DFT results

Compound; Symmetry; System; Functional; Remark; Result; measured
AlNbO4; Cmmm; -; LDA; -; reciprocal of the direction-averaged inverse hole effective mass 1.599 m_0; -
TaNbCu3Al3; P4mm; -; r²SCAN+rVV10+SOC; -; cell volume per atom 14.5 Å3/atom; -
D03 Cu3Al; -; -0.75% uniaxial strain along [111]; BLYP; without LO-TO splitting; top zone-centre optical mode 276 cm-1; -
In2Ga4N3Sb3; P3m1; -; PBEsol; without LO-TO splitting; top zone-centre optical mode 588 cm-1; -
RbY2InS4; P-6m2; -; PBEsol+SOC; -; θD from the mean sound velocity 287.2 K; -
WRu2Ge; P4/mmm; -; PBEsol; without LO-TO splitting; top zone-centre optical mode 225 cm-1; -
GeB2Se4; I422; -; r2SCAN; -; cell volume per atom 19.9 Å3/atom; -
SrAgPtSi2; I-4m2; -; rMS-RPBEl; -; cell volume per atom 19.2 Å3/atom; -
In2AlP2As; P-3m1; -; HSE06; -; bulk modulus B0 88 GPa; -
FrCsAt2; P4/mmm; -1.6% biaxial strain in the (001) plane; r2SCAN; -; "total energy per atom referenced to zero strain 2.100 meV per atom; ⟨σ∥⟩ (tension positive) -0.397 GPa"; -
Ba2AgCuBi2; P-6m2; -; TASK; doubtful: so small a gap may close between the k-points; computed VBM–CBM gap 0.02 eV; -
CdZn2In2O6; R3m; at 2.5 GPa; MACE-MPA-0 (machine-learned potential); -; cell volume per atom 13.8 Å3/atom; -
RbAuSeS2; C2/c; -; r²SCAN+D3(BJ)-ATM; -; average electron effective mass 0.61 m_0; -
Zn5S4Se; I-4; -; mBJ; -; computed VBM–CBM gap 3.53 eV; -
IrCu3; P63/mmc; -; LAK; -; cell volume per atom 12.9 Å3/atom; -
GaAl2N3; P63mc; -; PBEsol; -; "lowest q = 0 optical phonon frequency ν_opt (minus sign if imaginary) 87.90 cm-1; mean phonon thermal conductivity κph at a temperature of 300 K 148.2 W/(m·K); phonon thermal conductivity perpendicular to the c-axis at 300 K 178.2 W/(m·K); c-axis phonon thermal conductivity κph at T = 300 K 88.23 W/(m·K); average κL at 300 K (isotopically pure) 155.0 W/(m·K)"; -
BaCe2Se3; P-3m1; -; PBEsol; -; heat of formation -1.84 eV/atom; -
Al4GaN5; R-3m; -; HSE06; -; "computed minimum direct band gap 5.735 eV; reciprocal of the direction-averaged inverse hole effective mass 0.953 m_0; polycrystalline shear modulus in the Voigt-Reuss-Hill approximation 219.9 GPa; modulus of elasticity (Hill average) 521.0 GPa; c11 630.3 GPa; c12 126.4 GPa"; -
NbRh2; Fd-3m; -; HSE12; -; computed VBM–CBM gap 0.00 eV; -
Si7C; P-4m2; -2.4% biaxial strain in the (110) plane; GFN1-xTB (tight binding); -; cell volume per atom 18.4 Å3/atom; -
BaCaBiSbO6; R3; -; SOGGA11-X; -; cell volume per atom 15.1 Å3/atom; -
zircon-type LuVO4; -; -; PBEsol; -; cell volume per atom 12.7 Å3/atom; volume 12.80 Å³/atom (298 K, diffraction)
In2GaAlAs3P; Cm; +1% biaxial strain in the (001) plane; MN15-L; -; computed VBM–CBM gap 1.28 eV; -
Na4HgP2; R-3m; -; PBEsol+D3(BJ); -; heat of formation -0.35 eV/atom; -